Computed values

rhombohedral HfZr$_{2}$MoC$_{4}$ [R3m], manganese-for-molybdenum substitution (MnMo), on 1 of 4 sublattice sites / DFT (PBEsol) / density of states within about 0.4 eV of the Fermi energy: 0.284 states/eV per atom / near-E$_{F}$ spin polarization: 4.41 % / net spin magnetic moment per cell: 2.36 Bohr magnetons / largest local spin magnetic moment μ$_{spin}$: 2.334 Bohr magnetons
NaAgN2O4 [Fdd2] / DSH / theoretical widest DOS gap near the Fermi level E$_{F}$: 5.833 eV / theoretical E$_{LUMO}$ − E$_{HOMO}$: 5.833 eV
rhombohedral KRuO$_{3}$ [R$\bar{3}$m], (10$\bar{1}$1) surface, t$_{film}$ = 17.9 Å / DFT (r2SCAN) / mean nearest-neighbour distance: 2.078 Å / separation of the film's two opposite outermost atomic planes: 17.91 Å / minimum atomic pair distance r$_{min}$: 1.724 Å
W3Au [Fm-3m] / EAM (force field) / mean atomic volume: 17.0 Å^3/atom
monoclinic Sc$_{6}$SbS$_{4}$ [P2$_{1}$/m], lead-for-antimony substitution (PbSb), on 1 of 4 sublattice sites / DFT (r2SCAN) / density of states within about 0.4 eV of the Fermi energy: 0.579 states/eV per atom
cubic WCr [Pm$\bar{3}$m], (110) surface, t$_{film}$ = 8.5 Å / HSE12 / density of states within about 0.2 eV of the Fermi energy: 0.472 states/eV per atom
tetragonal Sc$_{6}$AlSn [P4/mmm], lead-for-tin substitution (PbSn), on 1 of 4 sublattice sites / DFT (r2SCAN) / ΔE$_{sub}$: 0.47 eV
monoclinic Au$_{2}$CuSn$_{4}$ [C2/m], (001) surface, t$_{film}$ = 17.6 Å / rev-vdW-DF2 / density of states within about 0.2 eV of the Fermi energy: 0.392 states/eV per atom
Zr8N3O2 [C2/m], Sn substituting for Zr (next to 2 N and 2 O), 1 in 16 / DFT (r2SCAN) / density of states within about 0.4 eV of the Fermi energy: 0.436 states/eV per atom
orthorhombic IrF$_{4}$ [Fdd2] / DFT (r2SCAN) / theoretical band-gap energy: 0.36 eV
Sb4STe5 [C2/m], sheet, 1 layer / N12-SX / theoretical band-gap energy: 0.91 eV
rhombohedral In$_{2}$Ga$_{2}$BAs$_{5}$ [R3m], (11$\bar{2}$0) surface, t$_{film}$ = 8.0 Å / v2-sregTM / ionization potential (IP): 4.98 eV
hexagonal W$_{2}$MoTe$_{6}$ [P$\bar{6}$m2], chromium-for-molybdenum substitution (CrMo), on 1 of 4 sublattice sites / DFT (r2SCAN) / theoretical widest DOS gap near the Fermi level E$_{F}$: 0.682 eV / theoretical E$_{LUMO}$ − E$_{HOMO}$: 0.682 eV
orthorhombic Cr$_{2}$B, (010) surface, t$_{film}$ = 7.3 Å / DFT (LDA) / density of states within about 0.2 eV of the Fermi energy: 1.138 states/eV per atom
tetragonal PtSe [P4$_{2}$/m] / DFT (r2SCAN) / theoretical widest DOS gap near the Fermi level E$_{F}$: 0.255 eV / theoretical E$_{LUMO}$ − E$_{HOMO}$: 0.255 eV
tetragonal ZrPtIn$_{5}$ [P4/mmm], iron-for-platinum substitution (FePt), on 1 of 4 sublattice sites / DFT (r2SCAN) (remark: doubtful) / net spin magnetic moment per cell: 1.657 Bohr magnetons
tetragonal Hf$_{5}$Fe$_{4}$Pd [P4/mmm], (101) surface, t$_{film}$ = 12.1 Å / DFT (r2SCAN) / γ$_{surf}$: 2.75 J m-2
tetragonal Sc$_{4}$PdAg$_{3}$ [P4/mmm], (110) surface, t$_{film}$ = 11.8 Å / optB88-vdW (remark: doubtful: the k-mesh, or the interpolation on it, may be too coarse) / density of states within about 0.2 eV of the Fermi energy: 0.952 states/eV per atom
PdF$_{4}$, two-dimensional (2D) nanosheet / hybrid DFT (HSE06) / theoretical widest DOS gap near the Fermi level E$_{F}$: 0.805 eV / theoretical E$_{LUMO}$ − E$_{HOMO}$: 0.805 eV
triclinic In$_{5}$AlP$_{4}$Sb$_{2}$ [P1] / hybrid DFT (HSE06) / theoretical widest DOS gap near the Fermi level E$_{F}$: 0.482 eV / theoretical E$_{LUMO}$ − E$_{HOMO}$: 0.482 eV
monoclinic Sn$_{2}$PtSe$_{6}$ [C2/m], two-dimensional (2D) nanosheet, 2L / rVV10 / theoretical band-gap energy: 0.60 eV
tetragonal Ag$_{2}$CuSnS$_{4}$ [I$\bar{4}$] / BEEF-vdW / density of states within about 0.4 eV of the Fermi energy: 0.629 states/eV per atom
triclinic ordered Ta$_{0.5}$Nb$_{0.5}$W$_{2}$ [P$\bar{1}$] / DFT (PBEsol) / density of states within about 0.4 eV of the Fermi energy: 0.453 states/eV per atom / G$_{VRH}$: 125.7 GPa / E$_{VRH}$: 327.8 GPa / maximum phonon frequency at Γ (simulation cell): 257.5 1/cm / enthalpy of mixing ΔH$_{mix}$ from the Cmcm end members TaW$_{2}$ and NbW$_{2}$: 0.409 meV/atom / Poisson's ratio ν$_{H}$ in the Hill approximation: 0.304
Fe$_{10}$Si, thin (100)-oriented layer, thickness ~10 Å, Ru replacing the outermost Fe atoms / DFT (r2SCAN) / workfunction: 4.15 eV
PtSeTe [P3m1], neutral Te-on-Pt antisite (site 5 of 5), 45-atom cell, from the pure elements / rVV10 / ΔE$_{f}$: 1.45 eV
In$_{6}$Ga$_{2}$TeSe$_{7}$, neutral indium vacancy (VIn) (site 3 of 6) in a sheet, vs. pure elements, 32 atoms/cell / r²SCAN+D3(BJ) / ΔE$_{f}$: 2.40 eV
triclinic BaCuP$_{2}$O$_{7}$ [P$\bar{1}$], neutral oxygen vacancy (VO) (site 2 of 7), vs. pure elements, 44 atoms/cell / r²SCAN+D3(BJ) (remark: doubtful: it includes the strain energy of another functional's geometry) / ΔE$_{f}$: 4.68 eV
cubic InN, phosphorus-for-nitrogen substitution (PN), on 1 of 16 sublattice sites / DFT (LDA) (remark: doubtful: it includes the strain energy of another functional's geometry) / ΔE$_{sub}$: 0.90 eV
Mg2CdN2 [I4/mmm], (110) surface, 4.4 Å film / DFT (LDA) / ionization potential (IP): 4.31 eV
Mg2CuGaS4 [I-42m], Pt substituting for Cu, 1 in 5 / GW (G0W0 from r²SCAN) / theoretical E$_{LUMO}$ − E$_{HOMO}$: 1.508 eV
Zr2TiC3 [I4/mmm], W substituting for Ti, 1 in 5 / hybrid DFT (HSE06) / ΔE$_{sub}$: 1.35 eV
h-YInO$_{3}$ / hybrid DFT (HSE06) / theoretical widest DOS gap near the Fermi level E$_{F}$: 3.567 eV / theoretical E$_{LUMO}$ − E$_{HOMO}$: 3.567 eV [expt.: band gap = 3.8 eV (powder, diffuse reflectance edge)]